Calculated properties

Within DFT (r2SCAN), Zn3PAs in Cmme, No. 67 is found to have a density of 5.280 g/cm³, a mean distance to the nearest neighbour of 2.464 Å, a lattice constant a of 8.024 Å, a lattice constant b of 8.216 Å, a lattice constant c of 5.764 Å and a mean distance from the Zn site to its first shell of neighbours of 2.586 Å.

Within GFN1-xTB (tight binding), Al2PAs in P-4m2, No. 115 is found to have a volume of 21.4 Å³/atom.

Within PBE+D3(BJ), PtTe2 in P-3m1 is found to have an elastic constant C13 of 47.29 GPa, an elastic constant C33 of 79.35 GPa, an elastic constant C44 of 45.27 GPa, a Poisson's ratio (Hill average) of 0.262, a longitudinal speed of sound in a polycrystal of 3.532 km/s and a transverse speed of sound in a polycrystal of 2.005 km/s.

Measurements on Si0.5Ge0.5 (diamond-type random alloy, Fd-3m) find a highest zone-centre phonon of 490 cm⁻¹ (film, 300 K, Raman scattering). SiGe in Imm2, No. 44 (-1% isotropic strain within the (001) plane) was studied in GFN1-xTB (tight binding) (remark: without LO-TO splitting), where its highest zone-center phonon equals 447 cm-1.

VRuN in I-4m2 was studied in DFT (PBE), where its formation energy equals -0.31 eV/atom.

As measured, TaAl (phase not stated) has a formation enthalpy of -19.2 kcal/mol (298 K). Within WC, TaAl in P-6m2 is found to have a formation energy of -0.17 eV/atom.

Within PET-OMat-S (machine-learned potential), PbCdSe2 in P3m1, No. 156 is found to have an elastic constant C11 of 43.14 GPa, an elastic constant C12 of 24.85 GPa, an elastic constant C13 of 27.11 GPa, an elastic constant C33 of 49.65 GPa and an elastic constant C44 of -3.82 GPa.

Within MACE-MPA-0 (machine-learned potential), TiSiO4 in F-43m, No. 216 (constrained to the GeSiO4 lattice) is found to have a shear modulus (Hill average) of 13.20 GPa, a Young's modulus (Hill average) of 38.47 GPa, an elastic constant C11 of 158.1 GPa, an elastic constant C12 of 144.3 GPa, an elastic constant C44 of 20.34 GPa and a Poisson's ratio (Hill average) of 0.457.